r2SCAN run on MgLa3Ru (Pm-3m), +1% biaxial strain in the (001) plane finished: N(E) within ~0.2 eV of EF = 0.912 states/eV per atom, strain energy per atom = 1.628 meV/atom, average in-plane stress (tensile positive) = 0.809 GPa
PBEsol run on tetragonal Hf2SrBaO6 (P4/mmm, #123) finished: ΔEf = -3.5 eV atom⁻¹
SevenNet-l3i5 (machine-learned potential) run on rhombohedral Zr5C4O (R-3m, #166) finished: ΔEf = -1.2 eV atom⁻¹
r2SCAN run on hexagonal LiSrAs (P63/mmc, #194) finished: polycrystalline shear modulus in the Voigt-Reuss-Hill approximation = 36.32 GPa, VRH-averaged elastic modulus E = 85.10 GPa, elastic stiffness coefficient c11 = 100.5 GPa, elastic stiffness coefficient c12 = 18.11 GPa, elastic stiffness coefficient c13 = 21.77 GPa
r2SCAN run on orthorhombic barium metaniobate (Pmma, #51), +1.2% (001) biaxial strain (remark: doubtful) finished: directionally averaged hole effective mass (harmonic mean) = 2.801 m0
SevenNet-l3i5 (machine-learned potential) run on orthorhombic NaCs3Se4 (Immm, #71) finished: V/N = 41 Å³/atom
rMS-RPBEl run on hexagonal Ir6MoMn (P-6m2, #187), moments aligned ↑↑↓ finished: net magnetization = 0.1 Bohr magnetons per atom
HSE06 run on monoclinic PdNiK4S4 (C2/m, #12), -2.4% (001) biaxial strain finished: V/N = 23 Å³/atom
HSE06@PBE run on ilmenite-type magnesium metagermanate (R-3, #148) finished: calculated band-gap energy = 5.9 eV; vs experiment: MgGeO3 (Pbca): optical gap = 5.68 eV (polycrystal, 295 K, diffuse reflectance)
M06-SX run on PuSe2 (P4/nmm), +1.5% biaxial strain in the (001) plane finished: net magnetization = 1.6 Bohr magnetons per atom
LDA run on rhombohedral NaIF6 (R-3m, #166) (remark: doubtful) finished: average electron effective mass = 2.82 m0
TPSS run on Ti3Ta2NbGe4 (Amm2) finished: N(E) within ~0.2 eV of EF = 0.354 states/eV per atom